Simulation summary

Task: estimate the DFT (r2SCAN) result for TbMnSb2 (P4/nmm) (remark: doubtful: the run may have ended in a false, metastable or unconverged electronic or spin state).
Answer: mean density of states in a window of roughly ±0.2 eV centred on E$_F$ 1.642 states/eV per atom, spin polarisation in the vicinity of the Fermi level -61.83 % and maximum atom-resolved spin moment 5.840 μB

Q: What does DFT (PBEsol) give for Ge$_2$SiN$_4$ (I-42d) (+2% uniaxial deformation along [001], cell otherwise fixed) (remark: doubtful: two programs disagree under PBEsol)?
A: The strain energy is 3.972 meV/atom.

Q: What does DFT (PBEsol) give for TiVO4 (C2/m)?
A: The magnetic moment per atom is 0.17 μB/atom.

Task: estimate the DFT (PBEsol) result for germanium(IV) oxide (P2$_1$/c).
Answer: volumetric mass density 3.295 g/cm3, average nearest-neighbor distance 1.750 Å, length of lattice vector a 14.06 Å, unit cell dimension b 5.126 Å, c-axis lattice parameter 18.06 Å and conventional-cell β 103.5 deg
Experimentally, GeO2 (phase not stated) has a density of 4.228 g/cm³ (given as specific gravity).

Q: What does DFT-LDA give for Cd2SnMgO4 (Imm2) (remark: doubtful: it relaxed to a cell whose proportions differ from the given one's by over 8%)?
A: The mean atomic volume is 14.5 Å^3/atom.

Task: estimate the PET-OMAD-S (machine-learned potential) result for ordered Hg$_{0.8}$Zn$_{0.2}$Se$_{0.2}$Te$_{0.8}$ (I-4m2) (biaxially strained by -2% in the (001) plane).
Answer: mean atomic volume 31.7 Å^3/atom

Task: estimate the vdW-DF2 result for vanadium(IV) oxide (Fm-3m) (in the unit cell of WO$_2$).
Answer: calculated energy gap 0.00 eV
In experiments on unstrained VO2 (phase not stated), the band gap is 0.61 eV (semiconducting phase, from analysis of transport data, electrical measurements).

Q: What does HISS give for Zr$_2$NbCo$_2$ intermetallic (Immm)?
A: The mean density of states in a window of roughly ±0.2 eV centred on E$_F$ is 0.566 states/eV per atom, the polycrystalline shear modulus in the Voigt-Reuss-Hill approximation is 44.89 GPa, the Young's modulus (Voigt–Reuss–Hill average) is 123.8 GPa, the ν$_H$ is 0.379, the polycrystalline longitudinal elastic wave velocity v$_l$ is 5.396 km/s and the v$_t$ (polycrystal) is 2.386 km/s.

Task: estimate the DFT (PBEsol) result for ordered Mg$_{0.5}$Zn$_{0.5}$SnP$_2$O$_8$ (C2/m) (biaxially strained by -1.5% in the (001) plane).
Answer: mean atomic volume 11.3 Å^3/atom

Q: What does hybrid DFT (HSE06) give for CsIrS2 (R3m)?
A: The mean atomic volume is 22.3 Å^3/atom.

Q: What does DFT (PBEsol) give for La$_2$AsSe (Fmmm)?
A: The mean density of states in a window of roughly ±0.4 eV centred on E$_F$ is 0.424 states/eV per atom and the total-energy difference E − E(ordered Pmmn) is -1.894 meV/atom.

Q: What does hybrid DFT (HSE06) give for BaLaBS4 (C2/m)?
A: The mean atomic volume is 24.5 Å^3/atom.

Q: What does DFT (PBEsol) give for TaV2Ni6Hg3 (Cmmm) (on the lattice of TaV2Ni6Zn3)?
A: The mean density of states in a window of roughly ±0.4 eV centred on E$_F$ is 0.670 states/eV per atom, the polycrystalline shear modulus in the Voigt-Reuss-Hill approximation is 96.58 GPa, the Young's modulus (Voigt–Reuss–Hill average) is 264.8 GPa, the ν$_H$ is 0.371, the polycrystalline longitudinal elastic wave velocity v$_l$ is 5.713 km/s and the v$_t$ (polycrystal) is 2.588 km/s.

Task: estimate the SevenNet-l3i5 (machine-learned potential) result for cadmium metagermanate (R-3c) (remark: without LO-TO splitting).
Answer: maximum zone-center phonon frequency (no LO-TO splitting) 699 cm-1

Q: What does PET-OMAD-S (machine-learned potential) give for BeHgZn2Te4 (R3m)?
A: The polycrystalline shear modulus in the Voigt-Reuss-Hill approximation is 19.03 GPa, the Young's modulus (Voigt–Reuss–Hill average) is 50.40 GPa, the elastic tensor component C$_{11}$ is 73.83 GPa, the elastic tensor component C$_{12}$ is 31.50 GPa, the elastic tensor component C$_{13}$ is 31.92 GPa and the elastic tensor component C$_{33}$ is 95.01 GPa.

Task: estimate the r²SCAN+D3(BJ) result for HfTeSe4 (C2/m).
Answer: K$_0$ 32 GPa

Task: estimate the DFT (PBEsol) result for Ba$_3$Sr$_5$Mg intermetallic (Imm2) (biaxially strained by -0.75% in the (010) plane).
Answer: mean density of states in a window of roughly ±0.2 eV centred on E$_F$ 1.095 states/eV per atom, strain energy 0.316 meV/atom and mean in-plane stress (negative in compression) -0.121 GPa

Q: What does r²SCAN+rVV10 give for barium strontium iron oxide (Ba$_2$SrFe$_3$O$_9$) (P-3m1) (applied [11-20]–[1-100] shear of +1.5%) (remark: doubtful: the cells may differ in a second way, such as a distortion that only some of them made, so their differences needn't come from the stated change)?
A: The mean density of states in a window of roughly ±0.4 eV centred on E$_F$ is 0.143 states/eV per atom, the spin polarisation in the vicinity of the Fermi level is 35.30 % and the maximum atom-resolved spin moment is 3.338 μB.

Task: estimate the BLYP result for BaLaCuS$_2$Se (Cmcm) (remark: doubtful: it includes the strain energy of another functional's geometry).
Answer: E$_f$ -1.84 eV per atom

Q: What does MACE-MPA-0 (machine-learned potential) give for strontium aluminum bromide (SrAlBr$_6$) (Fm-3m)?
A: The frequency of the lowest Γ-point optical mode (negative values denote imaginary frequencies) is 28.52 cm-1.

Q: What does DFT (r2SCAN) give for Fe$_4$Ni$_3$ intermetallic (I4/mmm) (uniaxial strain ε = -2.4% along [001])?
A: The calculated energy gap is 0.00 eV.

Q: What does hybrid DFT (HSE06) give for ordered Hg$_{0.25}$Cd$_{0.75}$S$_{0.25}$Te$_{0.75}$ (R3m)?
A: The mean atomic volume is 32.8 Å^3/atom.

Q: What does DFT (PBEsol) give for Co2FeSi (Fm-3m) (+3% uniaxial strain along [111])?
A: The orbital part of the moment on the most strongly magnetic element is 0.071 μB, the strain energy is 9.577 meV/atom and the uniaxial stress (tension positive) is 9.290 GPa.

Task: estimate the M08-SO result for β-iron disilicide (under 6 GPa).
Answer: calculated direct band gap 4.067 eV
When FeSi2 (β, Cmce) at ambient pressure is measured, the smallest direct gap is 0.87 eV (77 K, optical measurements).

Q: What does DFT (PBEsol) give for K$_2$TiPoO$_6$ (Fm-3m)?
A: The polycrystalline shear modulus in the Voigt-Reuss-Hill approximation is 100.4 GPa, the Young's modulus (Voigt–Reuss–Hill average) is 244.1 GPa, the elastic tensor component C$_{11}$ is 305.9 GPa, the elastic tensor component C$_{12}$ is 61.84 GPa, the elastic tensor component C$_{44}$ is 88.06 GPa and the ν$_H$ is 0.216.

Q: What does DFT (r2SCAN) give for iron gallium germanide (Fe$_4$Ga$_3$Ge) (R3)?
A: The magnetic moment per atom is 1.03 μB/atom.

Q: What does r²SCAN+D3(BJ)-ATM give for C6H4Br2O2S (Pc) (+1% biaxial strain in the (001) plane)?
A: The m$_e$* is 0.99 mₑ.

Task: estimate the DFT (r2SCAN) result for Ga$_2$B$_4$As$_3$Sb$_3$ (P3m1).
Answer: v$_t$ (polycrystal) 3.564 km/s and Debye temperature from elastic constants 439.4 K

Q: What does DD-RSH-CAM give for Sn$_2$SBr$_2$ (R-3m)?
A: The calculated direct band gap is 1.362 eV.

Task: estimate the DD-PBE0 result for chalcopyrite magnesium silicon diphosphide (I-42d) (uniaxial strain ε = -0.5% along [100]).
Answer: calculated direct band gap 1.937 eV and median energy of optical excitations 5.336 eV
In experiments on unstrained MgSiP2 (chalcopyrite, I-42d), the band gap is 2.03 eV (298 K, pseudodirect, E perpendicular to c, photoconductivity).

Q: What does GW (G0W0@HSE06) give for silver indium fluoride (Ag$_2$InF$_5$) (Cmcm) (biaxially strained by +0.5% in the (010) plane)?
A: The calculated direct band gap is 4.724 eV.

Q: What does DFT (PBEsol) give for brunogeierite (GeFe$_2$O$_4$) (biaxially strained by -2% in the (111) plane)?
A: The mean atomic volume is 10.2 Å^3/atom.
In the lab, unstrained GeFe2O4 (Fd-3m) shows a volume of 10.63 Å³/atom (diffraction).